Simulation summary

| crystal | space group | system | functional | remark | result | experiment |
|---|---|---|---|---|---|---|
| MoGe₂ (molybdenum digermanide) | P6₂22, hexagonal | (0001)-plane biaxial strain: -1.5% | hybrid DFT (HSE06) | - | V/N 14.5 Å^3/atom | unstrained MoGe2 (Pnma): volume 15.65 Å³/atom (diffraction) |
| NiAl₂ | Fm-3m, cubic | - | DFT-PBEsol | - | C44 53.39 GPa; Poisson's ratio ν_H in the Hill approximation 0.302; speed of sound (longitudinal, polycrystalline) 6.823 km/s; S-wave velocity of the polycrystalline material 3.633 km/s; Θ_D (elastic) 490.7 K | - |
| SrZn₂O₃ | Immm, orthorhombic | - | DFT (LDA) | doubtful: it includes the strain energy of another functional's geometry | formation energy per atom -2.17 eV per atom | - |
| face-centered cubic argon | - | - | HSE12+SOC | - | calculated bandgap 10.62 eV | band gap 14.2 eV (fcc) |
| MnBr₂ (manganese bromide) | C2/m, monoclinic | - | PBE0-1/3 | - | calculated bandgap 6.09 eV | MnBr2 (P-3m1): band gap 5.1 eV (film, 2 layers, 1.7 K, scanning tunnelling spectroscopy) |
| CaRhIn₂ | Cmcm, orthorhombic | - | DFT-PBEsol | - | formation energy per atom -0.56 eV per atom | - |
| LaAl₂Si₂ | P-3m1, trigonal | - | hybrid DFT (HSE06) | - | mean density of states in a window of roughly ±0.2 eV centred on E_F 0.319 states/eV per atom | - |
| Mo2InGaO8 | Imm2 | at 5 GPa | DFT (r2SCAN) | - | mean density of states in a window of roughly ±0.4 eV centred on E_F 0.235 states/eV per atom; spin polarisation in the vicinity of the Fermi level 79.06 %; largest local magnetic moment (spin contribution) 1.222 μ_B | - |
| Ir₂PtPd | P4/mmm, tetragonal | - | SevenNet-l3i5 (machine-learned potential) | - | K_0 269 GPa | - |
| TaS₂ (tantalum disulfide) | R-3m, rhombohedral | pressure: 6 GPa | HSE06+D3(BJ) | - | calculated bandgap 0.00 eV | - |
| Mg₂Hg₅STe₆ | Cm, monoclinic | - | DFT (r2SCAN) | doubtful: the gap is so narrow that the bands may be inverted | harmonic mean of the directional hole effective masses 0.093 m₀ | - |
| Nb2Ni3 | I4/mmm | - | DFT-PBEsol | - | calculated bandgap 0.00 eV | - |
| ZnTe (zinc telluride) | Pnma, orthorhombic | - | HSE06+D3(BJ) | - | calculated bandgap 1.73 eV | ZnTe (cubic, F-43m): band gap 2.26 eV (300 K) |
| YWAs3 | P21/m | -1% biaxial strain in the (001) plane | MVS | - | calculated bandgap 0.20 eV | - |
| SnSi₆C₃Ge₄ | Imm2, orthorhombic | - | DFT (r2SCAN) | - | V/N 16.7 Å^3/atom | - |
| Sc₂Ir₂Al | Immm, orthorhombic | - | DFT-PBEsol | - | V/N 17.4 Å^3/atom | - |
| Pb6SSe3Te2 | P3m1 | - | DFT (r2SCAN) | doubtful | conduction-band effective mass 0.15 m₀ | - |
| Ca2LuNi7P3 | I-4m2 | on the lattice of Ca2LuPt7P3 | hybrid DFT (HSE06) | - | calculated bandgap 0.00 eV | - |
| Pt₄NiAl₂Ge₃ | Amm2, orthorhombic | - | hybrid DFT (HSE06) | - | mean density of states in a window of roughly ±0.2 eV centred on E_F 0.280 states/eV per atom | - |
| AgGa₆Sn | P4/mmm, tetragonal | - | PET-MAD-S 1.6 (machine-learned potential) | without LO-TO splitting | highest optical phonon frequency at Γ 143 cm^-1 | - |
| V3S5Se | P3m1 | - | rev-vdW-DF2 | - | V/N 17.3 Å^3/atom | - |
| Ca₃Fe₂O₅I₂ | I4/mmm, tetragonal | - | MACE-MPA-0 (machine-learned potential) | without LO-TO splitting | highest optical phonon frequency at Γ 659 cm^-1 | - |
| GdLi₂Au₃ | P4/mmm, tetragonal | - | hybrid DFT (HSE06) | - | calculated bandgap 0.00 eV | - |
| Rh7Zn | Fm-3m | - | PET-OMat-S (machine-learned potential) | - | V/N 14.0 Å^3/atom | - |
| Ba₃V₂O₈ (barium orthovanadate) | R-3m, rhombohedral | (0001)-plane biaxial strain: -1% | hybrid DFT (HSE06) | - | out-of-plane strain normal to (0001) 0.700 % | - |
| Zr₂Pt₆B | Fm-3m, cubic | - | AM05 | - | formation energy per atom -0.75 eV per atom | - |
| Ba₃As₂S₈ | P-3m1, trigonal | (0001)-plane biaxial strain: +0.75% | hybrid DFT (HSE06) | - | strong-absorption edge at α = 10 × 10⁴ cm⁻¹ 3.986 eV; reflectance (589 nm) 16.07 %; n(589 nm) 2.338; extinction coefficient at 589 nm 0.000; n(193 nm) 2.878; extinction coefficient at 193 nm 1.281 | - |
| LiCd₂GaSe₄ | I-42m, tetragonal | - | vdW-DF-C09 | - | formation energy per atom -0.74 eV per atom | - |
| CrAlF₆ | P4/mmm, tetragonal | ordered, space group P4/mmm, 67% unlike pairs | HISS | - | calculated bandgap 6.07 eV | - |
| Ba₂MnO₃ | P-3m1, trigonal | - | PBEsol+SOC | - | net magnetization 0.83 Bohr magnetons per atom | - |
| ordered Hf₀.₅Zr₀.₅O₂ | I4₁/a, tetragonal | - | DFT (LDA) | - | V/N 10.7 Å^3/atom | - |
| GeS2 | P3121 | - | WC | - | V/N 22.7 Å^3/atom | GeS2 (I-42d): volume 22.88 Å³/atom (diffraction) |